LDA+U run on SiSn2GeO8 in Cmm2 finished: CBM effective mass = 0.22 m_e
PET-OMat-S (machine-learned potential) run on Fe1 S1 Te1 Ti6 in P-6 finished: enthalpy of formation = -0.58 eV atom⁻¹
PBEsol run on Al1 N3 Sc2 in C2/m, -4.5% uniaxial strain along [100] finished: atomic volume = 10.1 Å³ per atom
PET-MAD-S 1.6 (machine-learned potential) run on ordered Ga0.5Al0.5N in P3m1, +0.5% biaxial strain in the (10-10) plane finished: strain energy Es = 0.704 meV per atom, ⟨σ∥⟩ (tension positive) = 2.010 GPa
PBEsol run on Sb1 Te4 in P4/mcc, +1.6% biaxial strain in the (001) plane finished: strain perpendicular to the (001) plane = -1.582 %
PBE run on Ni1 Pd1 Si1 in P-62m finished: density of states within about 0.2 eV of the Fermi energy = 0.245 states/eV per atom
optB88-vdW run on ordered TlBr0.5Cl0.5 in P4/mmm finished: atomic volume = 30.1 Å³ per atom
PBE+D3(BJ) run on ordered Hg0.5Zn0.5S in P3m1 finished: calculated energy band gap = 0.59 eV
PBEsol run on Cd1 Mg1 S4 Zn2 in P3m1, -3% uniaxial strain along [0001] finished: avg. transverse strain εT = 0.947 %
PBE run on C2 Si1 Ti1 in P3m1, -3% uniaxial strain along [0001], other dimensions held finished: static εr = 19.1
GLLB-SC run on hexagonal GeSb4Te7 finished: calculated direct band gap = 0.552 eV
r2SCAN run on δ-AuSn in P6_3/mmc, +2% uniaxial strain along [11-20] finished: atomic volume = 23.1 Å³ per atom [measured: unstrained AuSn (P63/mmc): volume = 22.35 Å³/atom (diffraction)]